Calculations on MgSe [#186] (shear strain of +3.6% between the [11-20] and [1-100] directions) with HSE06@PBE yield a calculated E_gap of 3.4 eV. When unstrained MgSe (zinc blende, F-43m) is measured, the band gap is 4.05 eV (300 K).
With hybrid DFT (HSE06), we obtain for TiNF [F-43m] a calculated minimum direct band gap of 3.818 eV.
Calculations on KSrZrNbO6 [P4/nmm] with DFT (PBEsol) yield a calculated minimum direct band gap of 1.011 eV.
With PBE+D3(BJ), we obtain for NbMoS3Se [P3m1] an average volume per atom of 19 Å3/atom.
With optB88-vdW, we obtain for Zr₂Hf₂CN₃ [#166] (remark: doubtful: it includes the strain energy of another functional's geometry) an enthalpy of formation of -1.8 eV per atom.
Calculations on In₂PAs [#156] with revPBE+D3(BJ) yield an average volume per atom of 27 Å3/atom.
Calculations on Ag₄C₂N₃F₃ [#189] with vdW-DF2 (remark: doubtful: it relaxed to a cell whose proportions differ from the given one's by over 8%) yield an average volume per atom of 16 Å3/atom.
With PBE+D3(BJ), we obtain for WVS3Se [P3m1] (+1.6% biaxial strain in the (0001) plane) an a-axis lattice constant of 3.228 Å, a c-axis length of 12.03 Å, a mass density of 6.268 g/cm^3, a nearest-neighbor distance averaged over all atoms of 2.405 Å, a minimum first-shell distance around W of 2.422 Å and a maximum distance from W to its first-shell neighbors of 2.423 Å.
Calculations on Co₃Cd₂MgO₆ [#156] with MACE-MPA-0 (machine-learned potential) yield an isotropic shear modulus μ (Hill approximation) of 25.40 GPa, a VRH Young's modulus of 71.11 GPa, a C11 of 161.0 GPa, a C12 of 102.3 GPa, a C13 of 90.64 GPa and a C33 of 176.4 GPa.
With PBE0@PBE, we obtain for Al8AsP3Sb4 [R3m] (at 1.5 GPa) a calculated minimum direct band gap of 1.670 eV.
Calculations on Ni₃Y₂PCl [#160] (+2% uniaxial strain parallel to [0001]) with optB86b-vdW yield a density of states within about 0.2 eV of the Fermi energy of 0.503 states/eV per atom.
Calculations on BPS₄ [#23] (under biaxial strain of +3.6% in the (001) plane) with CHGNet 0.3.0+D3(BJ) (machine-learned potential) (remark: doubtful: it relaxed to a cell whose proportions differ from the given one's by over 8%) yield a lowest optical phonon frequency at Γ (imaginary shown as negative) of 48.28 cm⁻¹.
With DFT (PBE), we obtain for NiCu2Al [P2/m] (+1% biaxial strain in the (001) plane) an a-axis lattice constant of 4.271 Å, a b-axis length of 2.757 Å, a c-axis length of 4.339 Å, a mass density of 7.175 g/cm^3, a nearest-neighbor distance averaged over all atoms of 2.542 Å and a minimum first-shell distance around Ni of 2.542 Å.
With MS2, we obtain for TiC2O6 [C2] (remark: doubtful) an orientationally averaged effective hole mass (harmonic average) of 2.422 m0.
Calculations on Fe5Mn3Pt2 [R-3m] with LAK yield a density of states within about 0.2 eV of the Fermi energy of 0.608 states/eV per atom, a near-EF spin polarization of -64.97 % and a max. atomic spin moment ms of 3.343 μB.
Calculations on VTaO₅ [#107] with hybrid DFT (HSE06) yield a calculated E_gap of 1.4 eV.
Calculations on SrCaNbTiO6 [F-43m] with DFT (PBE) yield an average volume per atom of 13 Å3/atom.
With MACE-MPA-0 (machine-learned potential), we obtain for AuCoMg₄Li₂ [#166] a K0 of 48 GPa.
Calculations on NiPO₄ [#152] with MACE-MPA-0 (machine-learned potential) yield an isotropic shear modulus μ (Hill approximation) of 17.32 GPa, a VRH Young's modulus of 42.49 GPa, a C11 of 48.52 GPa, a C12 of 19.06 GPa, a C13 of 15.47 GPa and a C33 of 38.60 GPa.
With DFT (PBE), we obtain for HfNbO4 [Pc] an average volume per atom of 11 Å3/atom.
With HSE06@PBE, we obtain for Li₄GeCO₆ [#5] (under 4 GPa) a calculated minimum direct band gap of 6.607 eV.
Calculations on IrSrBa₂O₆ [#225] (-3% uniaxial strain parallel to [001]) with DFT (r2SCAN) (remark: not the ground state) yield a max. atomic spin moment ms of 1.648 μB.
With PET-OMat-S (machine-learned potential), we obtain for FeLiPO₄ [#62] (under biaxial strain of +1.6% in the (100) plane) (remark: not the ground state) an average volume per atom of 11 Å3/atom. In the lab, unstrained FeLiPO4 (Pnma) shows a volume of 10.41 Å³/atom (293 K, diffraction).
Calculations on PdSr₂O₃ [#71] ([001] axis strained by +2%, remaining dimensions unchanged) with WC yield an E(ε) − E(0) of 4.669 meV per atom and a uniaxial stress (tension positive) of 4.890 GPa.
Calculations on TiCrO3 [R32] (+1% biaxial strain in the (0001) plane) with SevenNet-l3i5 (machine-learned potential) yield an average volume per atom of 11 Å3/atom.
Calculations on Cd₂SeS [#115] (under biaxial strain of -0.75% in the (001) plane) with SevenNet-0 (machine-learned potential) yield an average volume per atom of 28 Å3/atom.
With DFT (PBE), we obtain for thiospinel Ir₂CuS₄ an average volume per atom of 17 Å3/atom. As measured, it has a volume of 17.05 Å³/atom (295 K, diffraction).
Calculations on V₂K₂B₂O₇ [#163] with PBE+U yield an average volume per atom of 16 Å3/atom.
With GW (G0W0 from LDA), we obtain for w-BN [#186] a calculated E_gap of 7.0 eV. In experiments on BN (h-BN, P63/mmc), the band gap is 5.9 eV (approximate).
Calculations on SnZnCo₂ [#123] (spin-unpolarized) with MS2 yield a calculated E_gap of 0.0 eV.
With DFT (PBE), we obtain for RhPtNi3Al10 [Pm] (remark: doubtful: it includes the strain energy of another functional's geometry) an enthalpy of formation of -0.5 eV per atom.
Calculations on Zn₅CaO₆ [#146] with SevenNet-0 (machine-learned potential) yield a C44 of 34.22 GPa, a Poisson's ratio (Hill) of 0.368, an aggregate compressional wave velocity VP of 5.662 km s⁻¹, a vt (polycrystal) of 2.590 km s⁻¹ and a Debye temperature derived from elastic moduli of 368.3 K.